- monoclinic BaPdMnGa in Cm: DFT-PBEsol net spin moment 0.80 μB per atom
- UGeO4 in I41/a, (001) surface, 5.5 Å film: MS-B86bl net spin moment 0.33 μB per atom
- triclinic ZnVO3 in P-1: vdW-DF-C09 net spin moment 0.20 μB per atom
- trigonal Ir2Co3Ag (11-20) in P3m1, 5.3 Å thick layer: DFT-PBEsol net spin moment 1.05 μB per atom
- MnPt5P in P4/mmm: BEEF-vdW net spin moment 0.65 μB per atom; vs observed: saturation moment per atom = 0.6414 μB (layered tetragonal, single crystal, in a saturating field, 2 K, magnetisation)
- tetragonal Y3Co2Ni (110) in P4/mmm, 9.4 Å thick layer: DFT-PBEsol net spin moment 0.03 μB per atom
- NiVO4 in C2/c, (110) surface, 9.0 Å film: hybrid DFT (HSE06) net spin moment 0.33 μB per atom
- Ni5Al in P-62m, (10-10) surface, 11.2 Å film: DFT (LDA) net spin moment 0.18 μB per atom
- CoPt3Ni2 in C2/m, (100) surface, 12.9 Å film: hybrid DFT (HSE06) net spin moment 0.94 μB per atom
- orthorhombic CoCrO4 in Cmcm: DFT (r2SCAN) net spin moment 0.17 μB per atom
- tetragonal Pd2Ni (001) in I4/mmm, 16.3 Å thick layer: DFT (r2SCAN) net spin moment 0.55 μB per atom
- tetragonal MnCo5 (101) in P4/mmm, 4.7 Å thick layer: DFT (r2SCAN) net spin moment 2.20 μB per atom
- rhombohedral TiAlCu3 in R3m: DFT (r2SCAN) net spin moment 0.10 μB per atom
- orthorhombic MnFeB2 (010) in Amm2, 5.8 Å thick layer: DFT (r2SCAN) net spin moment 1.20 μB per atom
- tetragonal Fe2HfF8 (110) in I-42m, 7.0 Å thick layer: DFT (r2SCAN) net spin moment 0.73 μB per atom
- TiV2Se6 in C2/m: DFT (LDA) net spin moment 0.21 μB per atom